DFT results

r2SCAN gives ThCoSi (P63/mmc) a bulk modulus B of 125 GPa.
r2SCAN gives orthorhombic O8 Sr3 Ti3 (Cmmm) a formation enthalpy of -3.30 eV per atom.
HSE06 predicts that orthorhombic O5 Pt1 Si2 (Pnma) has a computed minimum direct band gap of 3.97 eV, a crystal density of 4.19 g/cm³ and an E_compound − E_competing phases of 141 meV atom⁻¹.
r2SCAN predicts that tetragonal Be2 Ni1 O3 (P-4m2) has a r2SCAN high-frequency relative permittivity of 6.40.
r2SCAN+U gives tetragonal Au4 O5 W1 (I4) an elastic shear modulus of 30 GPa and a Young's modulus of 84 GPa.
Boltzmann equation in PET-MAD, on a structure that the potential relaxed and DFT didn't gives rhombohedral Br1 I1 Na4 Sb2 Sn2 (R3m) (temperature: 300) a mean relative phonon linewidth at 300 K (BTE, machine-learning potential) of 9.62 %.
r2SCAN predicts that tetragonal ordered Ga0.75Al0.25P (I-42m) has a bulk modulus B of 88 GPa.
r2SCAN, quasi-harmonic to first order gives Be6TiGe2O12 (P-1) an α_V/3 at 300 K (r2SCAN) of 2.9 ppm/°C, an average linear thermal expansion coefficient from 300 to 1000 K calculated with r2SCAN of 5.4 ppm/°C, an average Grüneisen parameter at 300 K (r2SCAN) of 0.54 and an isochoric temperature derivative of pressure at 300 K from r2SCAN of 1.39 MPa/K.
HSE06 gives orthorhombic Ge1 S1 Se1 (Pnna) (carriers: holes) a hole mass m_h along the lowest-mass direction with the HSE06 hybrid functional of 0.70 m0, a HSE06 hole effective mass along the heaviest direction of 9.96 m0, an assured hole density-of-states effective mass (HSE06) of 1.50 m0, a HSE06 hole complexity factor of 10.9, an assured HSE06 complexity factor for holes of 1.7 and a smallest HSE06 direct gap between the top two valence bands near the band edge of 0.06 eV.
r2SCAN+rVV10 gives monoclinic thorium tellurite (P2_1/c) an elastic shear modulus of 33 GPa and a Young's modulus of 81 GPa.
r2SCAN+rVV10 gives cubic copper(I) sulfide (Pn-3m) a magnetization M of 0.00 μ_B/atom.
HSE06 predicts that monoclinic La1 N2 O4 Sr1 Ta1 Ti1 (P2_1) (remark: without LO-TO splitting) has a highest optical phonon frequency at Γ of 925 cm-1.
HSE06 predicts that MgPo (R-3m) has a computed band-gap energy of 1.03 eV.
r2SCAN predicts that tetragonal Nb5 Re1 Ti4 (P4/m) has a formation enthalpy of -0.07 eV per atom.
r2SCAN gives monoclinic Cu3 Pd2 (C2/m) a r2SCAN electron-phonon resistivity at 300 K in the lowest-resistivity direction of 2.17 micro-ohm cm.
Boltzmann equation in r2SCAN gives GeAs (Pbam) (temperature: 300) an average lattice thermal conductivity at 300 K from the Boltzmann transport equation with r2SCAN of 15.46 W m-1 K-1, a smallest principal value of the lattice thermal conductivity tensor at 300 K calculated with the r²SCAN functional of 4.21 W m-1 K-1, a r2SCAN anisotropy ratio (max/min) of the lattice thermal conductivity κ_L at 300 K of 7.9, an average frequency-normalised phonon broadening at 300 K at the r2SCAN level of 0.4 % and a proportion of κ_L due to wave-like phonon tunnelling at 300 K (Boltzmann equation, r2SCAN) of 0.34 %.
HSE06 predicts that WMoO4 (P-1) has a magnetization M of 0.00 μ_B/atom.
HSEsol predicts that orthorhombic Al2 Ga1 N3 (Pnnm) has a computed minimum direct band gap of 4.74 eV, a crystal density of 4.30 g/cm³ and an E_compound − E_competing phases of 31 meV atom⁻¹. Experiment gives Al2 Ga1 N3 (alloy, P63mc) a band gap of 4.87 eV (film, optical transmittance and reflectance).
r2SCAN predicts that tetragonal Ca1 Cu2 Si2(101) surface (I4/mmm) has an E_surf of 1.29 J m-2.
r2SCAN+rVV10 gives triclinic Ca7 F8 S16 Sb8 Sr1 (P1) a formation enthalpy of -1.95 eV per atom.
r2SCAN with independent particles and HSE06's gap gives trigonal thallium triiodide (P-3c1) (gap: HSE06, wavelength: 589, thickness: 500) a spread in the absorption edge across light polarizations of 0.04 eV, an optical absorption coefficient α at 589 nm of 2.07 per μm, a theoretical maximum solar cell efficiency for a film 500 nm thick of 20.6 % and a high-frequency dielectric constant ε_∞ in the independent-particle approximation of 7.52.
r2SCAN predicts that cubic Be5 Ir1 (F-43m) has an average volume per atom of 8.7 A^3/atom.
r2SCAN gives hexagonal Al1 Li2 Nb1 O4 (P6_3/mmc) a magnetization M of 0.00 μ_B/atom.
Boltzmann equation in PET-MAD, on a structure that the potential relaxed and DFT didn't gives Zn2PI (Pna21) (temperature: 300) a relative coherence contribution to the lattice thermal conductivity at 300 K (BTE, machine-learned potential) of 24.53 %, a four-phonon scattering rate normalized to the total rate for heat-carrying phonons at 300 K (BTE with MLP force constants) of 19.7 %, a Λ_50 at 300 K (phonon BTE, MLIP) of 9.2 nm, a BTE-calculated a-axis lattice thermal conductivity κ_L at T = 300 K using a machine learning potential (MLP) of 0.82 W m-1 K-1, a lattice thermal conductivity κ_b at 300 K from BTE calculations with an ML potential of 0.84 W m-1 K-1 and a κ_L,c(300 K) from MLIP + phonon BTE of 0.96 W m-1 K-1.
r2SCAN+U predicts that triclinic Cu2 K4 O3 (P-1) (temperature: 300) has a lattice thermal conductivity along the c axis at 300 K (BTE, r2SCAN+U) of 0.73 W m-1 K-1.
r2SCAN gives tetragonal Cr1 Lu2 O8 Th1 (P-42m) an elastic shear modulus of 47 GPa and a Young's modulus of 129 GPa.
r2SCAN gives In2BiTe (P4/mmm) a formation enthalpy of -0.20 eV per atom.
r2SCAN+U gives Mn7FeO16(NO2) (P1) a magnetization M of 0.00 μ_B/atom.
r2SCAN predicts that MgZnS2 (I-42d) has a formation enthalpy of -1.30 eV per atom.
r2SCAN+rVV10 gives CdZnSe2 (I-42d) a magnetization M of 0.00 μ_B/atom.
r2SCAN+rVV10 gives monoclinic Ga2 In1 S1 Se3 (Cc) (no spin) a formation enthalpy of -0.68 eV per atom.
r2SCAN gives olivine iron germanium sulfide a bulk modulus B of 67 GPa.